According to r2SCAN meta-GGA, monoclinic K3NaHf2O6 (potassium sodium hafnium oxide) (C2/m) has a Bader volume averaged over K sites of 17.3 Å3, a Bader volume averaged over Na sites of 7.9 Å3, a Bader volume averaged over Hf sites of 10.3 Å3 and a Bader volume averaged over O sites of 15.3 Å3. At the r2SCAN meta-GGA level, VMn5Co6 (Cmmm) shows a site-projected magnetic moment of V of -1.08 Bohr magnetons. At the r2SCAN meta-GGA level, tetragonal intermetallic RuAgZn (P4/nmm) shows an ε″ (interband, 3 eV) of 21 and an ε″ (interband, 5 eV) of 6.6. At the r2SCAN meta-GGA level, monoclinic KVO2(IO3)2 (P21/c) shows an electron effective mass along the b axis of 1.9 mₑ and an effective electron mass at 4° to the c direction of 14 mₑ. According to r²SCAN+rVV10 shifted to the HSE06 gap, monoclinic AgGaTe2 (silver gallium telluride) (P21/c) has a long-wavelength index of refraction of 3.11, a high-frequency dielectric constant of 9.70, a real refractive index (589 nm) of 3.72, a birefringence in the long-wavelength limit of 0.246, a refractive-index anisotropy at 589 nm of 0.634 and an absorption threshold for vertical transitions at α = 1 μm⁻¹ of 1.44 eV. In experiments on AgGaTe2 (I-42d), the size of the birefringence is 0.038 (at 1300 nm). In experiments on AgGaTe2 (chalcopyrite, I-42d), the refractive index is 3.3 and the electronic permittivity is 11 (along c). At the r2SCAN meta-GGA level, tetragonal intermetallic Hf3Au2 (I4/mmm) shows a shear modulus of 56.5 GPa, an elastic modulus (E) of 148 GPa, a Poisson's ratio ν of 0.31, a density ρ of 15.4 g/cm3, a bulk modulus of 133 GPa and an A^U of 1.1. According to r2SCAN meta-GGA, orthorhombic intermetallic ZrVCr (Imma) has a 4d-projected local density of states at the Fermi level per eV per zirconium atom of 1.01, a 3d-projected local density of states at the Fermi level per eV per vanadium atom of 1.26 and a 3d-projected local density of states at the Fermi level per eV per chromium atom of 0.77. According to r2SCAN meta-GGA, tetragonal intermetallic Fe4Al3 (I4/mmm) has a bulk modulus K of 142 GPa.